Computed values

compound	space group	system	functional	remark	result	lab value
AgBiO2	P63/mmc	-	DFT (LDA)	-	theoretical minimum direct energy gap 1.588 eV	-
WSe3	P4/ncc	-	DFT (r2SCAN)	-	average electron effective mass 0.72 m_e	-
CuZr	Pm-3m	+2% biaxial strain in the (111) plane, other dimensions held	DFT (PBE)	doubtful: the average over energy may be far from the value at the Fermi level itself, and can even change the other way	DOS near EF (about ±0.2 eV) 1.431 states/eV per atom	-
ZrWAl6	C2/m	+2% isotropic strain within the (001) plane	DFT (PBEsol)	-	unit cell dimension a 9.584 Å; lattice parameter b 3.921 Å; c-axis length 7.630 Å; calculated density 5.558 g/cm³; avg. NN distance rNN 2.711 Å; shortest W nearest-neighbour distance 2.684 Å	-
Hf3Ru3BiAs2	P3	+4.5% biaxial (0001) strain at constant perpendicular cell length	DFT (PBE)	-	DOS near EF (about ±0.2 eV) 0.587 states/eV per atom	-
TiSSe	-	sheet, on the lattice of SnSSe	hybrid DFT (HSE06)	-	VBM depth below vacuum 6.44 eV	-
SnSi7	Cm	+4.5% uniaxial strain parallel to [100]	DFT (r2SCAN)	-	unit cell dimension a 15.31 Å; lattice parameter b 3.906 Å; c-axis length 6.834 Å; calculated density 2.941 g/cm³; avg. NN distance rNN 2.397 Å; shortest Sn nearest-neighbour distance 2.517 Å	-
In4Ga2P3As3	Cm	-	DFT (r2SCAN)	-	unit cell dimension a 13.74 Å; lattice parameter b 4.131 Å; c-axis length 11.74 Å; calculated density 5.054 g/cm³; avg. NN distance rNN 2.461 Å; β angle of the conventional unit cell 115.3 degrees	-
NbSnTe4	P3m1	+1.5% biaxial (0001) strain at constant perpendicular cell length	revPBE	-	theoretical band gap 0.00 eV	-
MoVS4	P-6m2	+2% isotropic strain within the (0001) plane	DFT (LDA)	-	DOS near EF (about ±0.2 eV) 0.448 states/eV per atom; spin polarization around the Fermi energy -30.19 %; largest on-site spin moment 0.486 μB	-
BIBO (BIBO)	-	-1.6% uniaxial strain parallel to [001]	DFT (PBEsol)	-	unit cell dimension a 7.069 Å; c-axis length 6.459 Å; calculated density 4.927 g/cm³; avg. NN distance rNN 1.451 Å; shortest Bi nearest-neighbour distance 2.132 Å; longest Bi–X distance (X = first-shell neighbor) 2.595 Å	BiB3O6 (monoclinic, C2): a = 7.116, b = 4.993, c = 6.508 Å (crystal structure from earlier work, on the paper's own axes); unstrained BiB3O6 (C2): density 4.9 g/cm³
Al2CO	P-6m2	at 6 GPa	DFT (PBEsol)	-	static dielectric constant 13.7	-
wurtzite AlSb	P63mc	-	DFT (PBE)	-	theoretical minimum direct energy gap 0.933 eV	AlSb (cubic): smallest direct gap 2.3 eV (4.2 K, at the Γ point)
Ga2AlN2As	P3m1	-	DFT (PBEsol)	-	atomic volume 14.3 A^3/atom	-
Pb2SSe	R-3m	at 0.5 GPa	DFT (LDA)	without LO-TO splitting	highest Γ-point phonon frequency 195 cm⁻¹	-
Zr2InC MAX phase	P6_3/mmc	+3% biaxial (0001) strain at constant perpendicular cell length	DFT (PBEsol)	-	DOS near EF (about ±0.2 eV) 0.294 states/eV per atom; E_strain 29.61 meV per atom; mean biaxial stress (tension positive) 8.874 GPa	-
K2AgLuCl6	Fm-3m	at 2 GPa	DFT (r2SCAN)	-	atomic volume 27.3 A^3/atom	-
Nb2MoRu9	P4/mmm	-	PET-OMat-S (machine-learned potential)	-	lowest optical phonon frequency at Γ (imaginary shown as negative) 90.05 cm⁻¹	-
Sr2CuO3	Immm	+1.5% uniaxial strain along [010], other dimensions held	PBEsol+U	-	theoretical band gap 0.00 eV	unstrained Sr2CuO3 (Immm): optical gap 1.5 eV (roughly, the absorption edge, at an unstated temperature)
Sn3GeO8	Immm	+0.5% isotropic strain within the (100) plane	vdW-DF-C09	-	theoretical band gap 0.67 eV	-
Ca6Bi3Br2Cl	P31m	-	PET-OMAD-S (machine-learned potential)	-	elastic constant C44 2.93 GPa; Poisson's ratio (Hill) 0.382; aggregate compressional wave velocity VP 2.914 km s⁻¹; speed of sound (shear waves, polycrystal) 1.276 km s⁻¹; elastic Debye temperature θD 130.7 K	-
lanthanum dititanate pyrochlore	-	+2% isotropic strain within the (001) plane	MS2	-	theoretical minimum direct energy gap 3.054 eV	unstrained La2Ti2O7 (monoclinic perovskite, P21): band gap 3.8 eV
rutile magnesium difluoride	-	-0.8% uniaxial strain parallel to [110]	PBEsol+D3	-	atomic volume 10.8 A^3/atom	unstrained MgF2 (P42/mnm): volume 10.73 Å³/atom (diffraction)
AgAl3	P4/mmm	-3% isotropic strain within the (001) plane	DFT (PBE)	doubtful	DOS near EF (about ±0.2 eV) 0.350 states/eV per atom; ⟨vF⟩ 9.572 10⁵ m/s	-
Ni2BiBr	P-4m2	-	DFT (r2SCAN)	-	DOS near EF (about ±0.2 eV) 0.387 states/eV per atom; ⟨vF⟩ 1.555 10⁵ m/s	-
Nb2AsP	Cc	+1.6% biaxial strain in the (001) plane	DFT (PBEsol)	-	E_strain 8.507 meV per atom; mean biaxial stress (tension positive) 5.522 GPa	-
ZnAl2	P-3m1	-3% biaxial (0001) strain at constant perpendicular cell length	DFT (PBE)	doubtful: the k-mesh, or the interpolation on it, may be too coarse; without LO-TO splitting	highest Γ-point phonon frequency 282 cm⁻¹	-
defect chalcopyrite zinc gallium sulfide	-	+1% uniaxial strain parallel to [100]	DFT (r2SCAN)	-	c-axis length 10.36 Å; calculated density 3.767 g/cm³; avg. NN distance rNN 2.293 Å; shortest Ga nearest-neighbour distance 2.284 Å; longest Ga–X distance (X = first-shell neighbor) 2.290 Å; strain averaged over the two transverse directions -0.311 %	unstrained ZnGa2S4 (defect chalcopyrite, I-4): a = 5.274, c = 10.44 Å (298 K, structure uncertain), density 3.8 g/cm³ (structure uncertain)
Al2TeSe	-	sheet	r²SCAN+D3(BJ)	-	hole effective mass (harmonic mean over directions) 0.245 m_e	-
HfGeO4	P4/nbm	-	DFT (r2SCAN)	doubtful	atomic volume 10.1 A^3/atom	HfGeO4 (I41/a): volume 10.34 Å³/atom (diffraction)
Mn3FeP4	Pm	-0.75% isotropic strain within the (010) plane	DFT (PBE)	-	unit cell dimension a 5.133 Å; lattice parameter b 3.163 Å; c-axis length 5.773 Å; calculated density 6.104 g/cm³; avg. NN distance rNN 2.248 Å; shortest Fe nearest-neighbour distance 2.228 Å	-
zirconium titanate (ZrTiO4)	I-4m2	+1.6% isotropic strain within the (001) plane	DFT (r2SCAN)	-	theoretical band gap 2.46 eV	unstrained ZrTiO4 (alloy, Pbcn): band gap 3.65 eV (diffuse reflectance at room temperature)